Task: estimate the DFT-r2SCAN result for SnGe<sub>2</sub>Si<sub>13</sub> (Cm).
Answer: lattice constant a 12.89 Å, lattice constant b 7.798 Å and lattice constant c 9.332 Å

Q: What does DFT-r2SCAN give for SrRh2Sn2 (Cmme)?
A: The lattice constant a is 6.428 Å, the lattice constant b is 6.437 Å and the lattice constant c is 10.71 Å.

Task: estimate the DFT-r2SCAN result for Mo<sub>2</sub>NbTa<sub>3</sub> (P4/mmm).
Answer: lattice constant a 3.229 Å, lattice constant c 9.840 Å, density 13.39 g/cm³, mean distance to the nearest neighbour 2.787 Å and shortest distance between two atoms 2.762 Å

Task: estimate the DFT-r2SCAN result for YH<sub>2</sub>Cl (P6/mmm).
Answer: lattice constant a 3.835 Å and lattice constant c 5.263 Å

Q: What does DFT-HSE06 give for Te on the Se site (site 1 of 2) in Ba<sub>4</sub>SSe<sub>3</sub> (Pmmm) (16.7% Te)?
A: The lattice constant a is 4.678 Å, the lattice constant b is 6.642 Å, the lattice constant c is 9.388 Å, the mean distance from the doped site to its 6 nearest neighbours is 3.430 Å and the change in volume per atom is 2.394 %.

Q: What does DFT-r2SCAN give for W on the Ta site (7-fold site) in Ta<sub>3</sub>B<sub>4</sub> (Immm) (1 in 15)?
A: The lattice constant a is 3.131 Å, the lattice constant b is 3.277 Å, the lattice constant c is 13.99 Å, the mean distance from the doped site to its 7 nearest neighbours is 2.382 Å and the change in volume per atom is -0.524 %.

Q: What does DFT-r2SCAN give for In on the Sc site (site 2 of 2) in AlSc<sub>2</sub>N<sub>3</sub> (Pmmn) (1 in 16)?
A: The lattice constant a is 3.063 Å, the lattice constant b is 4.430 Å, the lattice constant c is 9.226 Å, the mean distance from the doped site to its 6 nearest neighbours is 2.259 Å and the change in volume per atom is 0.504 %.

In the lab, Nb2O5 (C2/c) shows a = 12.73 Å (crystal structure determination, on the paper's own axes).
Q: What does DFT-r2SCAN give for B-niobium pentoxide (C2/c)?
A: The lattice constant a is 12.79 Å, the lattice constant b is 4.893 Å and the lattice constant c is 5.578 Å.

Task: estimate the DFT-r2SCAN result for PtPd3Te8 (P-3m1).
Answer: lattice constant a 4.061 Å and lattice constant c 21.25 Å

Task: estimate the DFT-r2SCAN result for Fe substituting for Si in akimotoite (MgSiO3) (R-3) (1 in 14).
Answer: lattice constant a 4.751 Å, lattice constant c 13.57 Å, mean distance from the doped site to its 6 nearest neighbours 1.916 Å and change in volume per atom 0.924 %

Q: What does DFT-r2SCAN give for Hg<sub>2</sub>CdTe<sub>3</sub> (Pmm2)?
A: The lattice constant a is 4.648 Å, the lattice constant b is 13.95 Å and the lattice constant c is 6.556 Å.

Task: estimate the DFT-PBEsol result for Ru substituting for Ag (site 1 of 2) in 4H-Ag (P63/mmc) (1 in 36).
Answer: lattice constant a 2.867 Å, lattice constant c 9.321 Å, mean distance from the doped site to its 12 nearest neighbours 2.837 Å and change in volume per atom -0.641 %

Task: estimate the DFT-r2SCAN result for Ga substituting for Hg (next to 2 Se and 2 Te) in MgHg3Se2Te2 (Pmm2) (1 in 12).
Answer: lattice constant a 4.476 Å, lattice constant b 4.532 Å, lattice constant c 12.47 Å, mean distance from the doped site to its 4 nearest neighbours 2.577 Å and change in volume per atom -0.409 %

Task: estimate the DFT-r2SCAN result for Sc on the Zr site (13-fold site) in Bi<sub>2</sub>RuZr<sub>6</sub> (P31m) (1 in 18).
Answer: lattice constant a 7.993 Å, lattice constant c 3.708 Å, mean distance from the doped site to its 13 nearest neighbours 3.309 Å and change in volume per atom 0.314 %

Q: What does DFT-PBEsol give for Fe substituting for Pt in Y2Pt2Sn (P4/mbm) (1 in 12)?
A: The lattice constant a is 7.592 Å, the lattice constant c is 3.696 Å, the mean distance from the doped site to its 9 nearest neighbours is 2.870 Å and the change in volume per atom is -0.396 %.

Task: estimate the DFT-r2SCAN result for Ge on the Si site in Al<sub>3</sub>MnSc<sub>3</sub>Si<sub>2</sub> (P31m) (1 in 6) (remark: not the ground state).
Answer: lattice constant a 6.616 Å, lattice constant c 4.033 Å, mean distance from the doped site to its 9 nearest neighbours 2.759 Å and change in volume per atom 0.226 %

Q: What does DFT-r2SCAN give for vanadium on the Mo site in CuMoZr<sub>2</sub> (Fm-3m) (1 in 8)?
A: The lattice constant a is 6.601 Å, the mean distance from the doped site to its 8 nearest neighbours is 2.904 Å and the change in volume per atom is 0.226 %.

Task: estimate the DFT-HSE06 result for Sn substituting for Ge in ZrGeO4 (I41/a) (1 in 4).
Answer: lattice constant a 4.924 Å, lattice constant c 10.56 Å, mean distance from the doped site to its 4 nearest neighbours 1.943 Å and change in volume per atom 2.651 %

Q: What does DFT-r2SCAN give for substitutional Ru in Al (aluminum) (I4/mmm) (6.25% Ru)?
A: The lattice constant a is 2.795 Å, the lattice constant c is 3.953 Å, the mean distance from the doped site to its 12 nearest neighbours is 2.759 Å and the change in volume per atom is -2.933 %.

Q: What does DFT-r2SCAN give for Pb on the In site in InRbAs (C2/m) (1 in 12)?
A: The lattice constant a is 11.41 Å, the lattice constant b is 4.475 Å, the lattice constant c is 8.095 Å, the mean distance from the doped site to its 4 nearest neighbours is 2.937 Å and the change in volume per atom is 1.481 %.

Q: What does DFT-r2SCAN give for Au on the B site (6-fold site) in MgB<sub>4</sub> (magnesium tetraboride) (Pnma) (1 in 32)?
A: The lattice constant a is 5.547 Å, the lattice constant b is 4.411 Å, the lattice constant c is 7.656 Å, the mean distance from the doped site to its 6 nearest neighbours is 2.211 Å and the change in volume per atom is 5.267 %.

Q: What does DFT-r2SCAN give for Al<sub>2</sub>Rh (P-62m)?
A: The lattice constant a is 7.110 Å, the lattice constant c is 2.931 Å, the density is 6.090 g/cm³, the mean distance to the nearest neighbour is 2.570 Å and the shortest distance between two atoms is 2.508 Å.

Task: estimate the DFT-r2SCAN result for PbCdAsSb (Cm).
Answer: lattice constant a 7.841 Å, lattice constant b 4.538 Å, lattice constant c 7.870 Å, density 6.497 g/cm³, mean distance to the nearest neighbour 2.731 Å and mean distance from Pb to its 4 nearest neighbours 2.875 Å

Task: estimate the DFT-r2SCAN result for Be2ZnSe3 (Cc).
Answer: lattice constant a 6.519 Å, lattice constant b 11.33 Å and lattice constant c 6.508 Å